{"formula": "AlGa2Y2N5", "sg": "R-3m, rhombohedral", "xc": "HSE06 hybrid DFT", "minimum optical phonon frequency ω_min at the Γ point (imaginary modes negative) [cm⁻¹]": -137.7}
{"formula": "SiSn", "sg": "P-6m2", "xc": "WC", "atomic volume [A^3/atom]": 26.8}
{"formula": "Cu2AgRh", "sg": "Pmm2, orthorhombic", "xc": "HSE06 hybrid DFT", "remark": "without LO-TO splitting", "highest phonon wavenumber at q = 0 (without LO–TO splitting) [cm⁻¹]": 220}
{"formula": "Cd7S4TeSe2", "sg": "Cm, monoclinic", "xc": "Stillinger-Weber (force field)", "atomic volume [A^3/atom]": 26.8}
{"formula": "AlW", "sg": "P4/mmm, tetragonal", "xc": "HSE06 hybrid DFT", "calculated VBM–CBM gap [eV]": 0.00}
{"formula": "NiCaSi2", "sg": "R-3m, rhombohedral", "xc": "HISS", "calculated VBM–CBM gap [eV]": 0.00}
{"formula": "ordered ZnTe0.5Se0.5", "sg": "Cm, monoclinic", "case": "(001) biaxial strain, ε = +1.6%", "xc": "GGA-PBEsol", "remark": "doubtful", "static εr": 9.8}
{"formula": "PtCaSiGe2", "sg": "I4mm, tetragonal", "case": "(110) biaxial strain, ε = +1.2%", "xc": "PET-OMat-S (machine-learned potential)", "remark": "without LO-TO splitting", "highest phonon wavenumber at q = 0 (without LO–TO splitting) [cm⁻¹]": 346}
{"formula": "orthorhombic yttrium monoaluminate", "case": "(001) biaxial strain, ε = -1.6%", "xc": "GGA-PBEsol", "atomic volume [A^3/atom]": 9.9, "experiment": "unstrained YAlO3 (P63/mmc): volume = 12.34 Å³/atom (diffraction)"}
{"formula": "Co2NiSiGe", "sg": "P-6m2, hexagonal", "xc": "GGA-PBEsol", "ΔHf [eV per atom]": -0.33}
{"formula": "Al2Cd2CaSe6", "sg": "P1, triclinic", "xc": "GGA-PBEsol", "remark": "without LO-TO splitting", "highest phonon wavenumber at q = 0 (without LO–TO splitting) [cm⁻¹]": 376}
{"formula": "Al2NP", "sg": "Pmn21, orthorhombic", "case": "(001) biaxial strain, ε = +3%", "xc": "r2SCAN meta-GGA", "a [angstrom]": 3.527, "b-axis length [angstrom]": 6.356, "c [angstrom]": 5.439, "crystal density [g/cm3]": 2.695, "mean NN distance [angstrom]": 2.044, "shortest Al nearest-neighbour distance [angstrom]": 1.949}
{"formula": "ordered AlP0.5As0.5", "sg": "R3m, rhombohedral", "case": "(0001) biaxial strain, ε = +1.5%", "xc": "DFT-LDA", "atomic volume [A^3/atom]": 21.9}
{"formula": "NiCoZr2", "sg": "P21/m, monoclinic", "xc": "r2SCAN+rVV10", "DOS near EF (about ±0.2 eV) [states/eV per atom]": 0.807}
{"formula": "ordered CdS0.6Se0.2Te0.2", "sg": "Imm2, orthorhombic", "xc": "Stillinger-Weber (force field)", "remark": "without LO-TO splitting", "highest phonon wavenumber at q = 0 (without LO–TO splitting) [cm⁻¹]": 374}
{"formula": "MgCdZnS3", "sg": "R3m", "xc": "SevenNet-0 (machine-learned potential)", "ΔHf [eV per atom]": -0.93}
{"formula": "hexagonal lanthanum sesquioxide", "sg": "P-3m1, trigonal", "case": "+1.5% [11-20] uniaxial strain", "xc": "r2SCAN meta-GGA", "a [angstrom]": 3.924, "c [angstrom]": 6.106, "crystal density [g/cm3]": 6.567, "mean NN distance [angstrom]": 2.431, "shortest La nearest-neighbour distance [angstrom]": 2.370, "maximum first-shell bond length around lanthanum [angstrom]": 2.760, "experiment": "unstrained La2O3 (hexagonal, P-3m1): a = 3.937, c = 6.13 Å, density = 6.565 g/cm³"}
{"formula": "MgCdHg3O5", "sg": "P1", "xc": "r2SCAN meta-GGA", "highest Gamma-point phonon wavenumber of the calculated cell [cm⁻¹]": 611.3}
{"formula": "CdHg2ZnS4", "sg": "Amm2", "xc": "Stillinger-Weber (force field)", "incompressibility [GPa]": 67}
{"formula": "SrZrP2O8", "sg": "C2/m", "xc": "SevenNet-l3i5 (machine-learned potential)", "ΔHf [eV per atom]": -2.81}
{"formula": "ordered RbAl0.25Ga0.75Si0.5Ge0.5", "sg": "Imm2, orthorhombic", "case": "+1.6% [001] uniaxial strain", "xc": "GGA-PBEsol", "energy relative to the unstrained structure [meV per atom]": 2.121, "uniaxial stress σ (positive in tension) [GPa]": 1.444}
{"formula": "AlB3Sb4", "sg": "Cm, monoclinic", "xc": "GGA-PBEsol", "atomic volume [A^3/atom]": 20.4}
{"formula": "ordered In0.5Ga0.5N", "sg": "I-42d, tetragonal", "xc": "GGA-PBEsol", "atomic volume [A^3/atom]": 13.3}
{"formula": "AuAg2Y2Ca", "sg": "I4mm, tetragonal", "xc": "GGA-PBEsol", "atomic volume [A^3/atom]": 23.1}
{"formula": "Hf2CuAs3", "sg": "P-4m2, tetragonal", "xc": "r2SCAN meta-GGA", "minimum optical phonon frequency ω_min at the Γ point (imaginary modes negative) [cm⁻¹]": 60.42}
{"formula": "chalcopyrite zinc tin diarsenide", "case": "(001) biaxial strain, ε = +0.5%", "xc": "GGA-PBEsol", "minimum optical phonon frequency ω_min at the Γ point (imaginary modes negative) [cm⁻¹]": 59.53}
{"formula": "Bi3In8P5", "sg": "I-4m2, tetragonal", "xc": "PET-OMat-S (machine-learned potential)", "transverse elastic wave velocity in the polycrystal [km/s]": 1.844, "Debye characteristic temperature from elastic data [K]": 194.9}
{"formula": "Ga3Cu2", "sg": "P-3m1, trigonal", "xc": "GGA-PBEsol", "atomic volume [A^3/atom]": 14.8}
{"formula": "Co2AlGe2", "sg": "P-3m1", "xc": "r2SCAN meta-GGA", "DOS near EF (about ±0.2 eV) [states/eV per atom]": 0.377}
{"formula": "AsSeBr", "sg": "R3m", "xc": "rev-vdW-DF2", "orientationally averaged effective hole mass (harmonic average) [m₀]": 0.659, "VRH shear modulus G [GPa]": 14.18, "modulus of elasticity (Hill average) [GPa]": 36.39, "elastic stiffness c11 [GPa]": 74.61, "elastic stiffness c12 [GPa]": 24.87}
{"formula": "wurtzite aluminum monophosphide", "case": "+2% equibiaxial strain in (0001), other strain components zero", "xc": "GFN1-xTB (tight binding)", "energy relative to the unstrained structure [meV per atom]": 8.581, "avg. in-plane stress (+ = tension) [GPa]": 3.042}
{"formula": "Zn2PdPt3Y2", "sg": "P3m1, trigonal", "xc": "GGA-PBEsol", "DOS near EF (about ±0.2 eV) [states/eV per atom]": 0.393, "VRH shear modulus G [GPa]": 47.24, "modulus of elasticity (Hill average) [GPa]": 126.8, "elastic stiffness c11 [GPa]": 204.9, "elastic stiffness c12 [GPa]": 117.9, "elastic stiffness c13 [GPa]": 91.90}